1. SnSi3CGe3 in Cm: DFT (PBEsol) (remark: doubtful: it includes the strain energy of another functional's geometry) E_form 0.24 eV/atom
2. TiHf2VO8 in P2, on the lattice of TiHf2NbO8: DFT (PBEsol) largest on-site spin moment 0.953 μB
3. h-MgO in P63/mmc, +1.5% uniaxial strain along [0001]: MACE-MPA-0 (machine-learned potential) cell volume per atom 11.3 Å³ per atom; vs measured: unstrained MgO (Fm-3m): volume 9.34 Å³/atom (300 K, diffraction)
4. ordered Ga0.5Al0.5As0.5Sb0.5 in P3m1: PW91 (remark: doubtful: it includes the strain energy of another functional's geometry) E_form -0.28 eV/atom
5. Pb6S5Se in C2/m, 2 GPa: DFT (PBEsol) distance from Se to its farthest first-shell neighbor 2.992 angstrom, relative volume variation -3.091 %
6. niobium telluride (NbTe2), 2D sheet, both in-plane lattice constants changed by -1.2%: DFT (PBE) nearest-neighbor distance averaged over all atoms 2.813 angstrom, thickness d from the bottommost to the topmost atom 3.722 angstrom, minimum first-shell distance around Nb 2.813 angstrom, distance from Nb to its farthest first-shell neighbor 2.813 angstrom
7. cobalt nickel germanide (Co3NiGe4) in R3: DFT (PBE) ρ_calc 8.657 g/cm³, nearest-neighbor distance averaged over all atoms 2.393 angstrom, a 6.577 angstrom, unit-cell parameter c 8.080 angstrom, average distance from the Ge site to its 13 nearest neighbors 2.678 angstrom
8. intermetallic AuGa3 in Fm-3m: PET-OMAD-S (machine-learned potential) E_form -0.05 eV/atom
9. diamond (C), +2% (110) biaxial strain: PBEsol+D3(BJ) energy difference ΔE with respect to the unstrained lattice 16.15 meV atom⁻¹, mean in-plane stress σ_∥ (positive = tensile) 23.51 GPa
10. AlTa4Te4Se4 in F-43m: PET-MAD-S 1.6 (machine-learned potential) polycrystalline longitudinal elastic wave velocity v_l 3.141 km/s, transverse sound velocity v_t of the polycrystalline aggregate 1.471 km/s, θ_D^el 167.1 K
11. GePb4C5 in R3m: r²SCAN+rVV10 density of states within about 0.2 eV of the Fermi energy 0.423 states/eV per atom
12. tungsten hafnium silicide (WHfSi2) in Pmc21: SevenNet-0 (machine-learned potential) polycrystalline shear modulus in the Voigt-Reuss-Hill approximation 49.49 GPa, Young's modulus (Voigt–Reuss–Hill average) 136.6 GPa, ν_VRH 0.380, polycrystalline longitudinal elastic wave velocity v_l 4.810 km/s, transverse sound velocity v_t of the polycrystalline aggregate 2.114 km/s, θ_D^el 283.8 K
13. SrAs2O6 in P-31m: PBE0@PBE computed E_g^dir 6.674 eV
14. intermetallic CoCu in Cm: EAM (force field) cell volume per atom 11.5 Å³ per atom
15. TaSbO5 in Pm: PW91 hole effective mass (harmonic mean over directions) 2.041 m_0
16. Ga2ZnGeO6 in P-6m2: r2SCAN meta-GGA ρ_calc 5.728 g/cm³, nearest-neighbor distance averaged over all atoms 1.877 angstrom, a 3.187 angstrom, unit-cell parameter c 12.31 angstrom, average distance from the Ga site to its 6 nearest neighbors 2.088 angstrom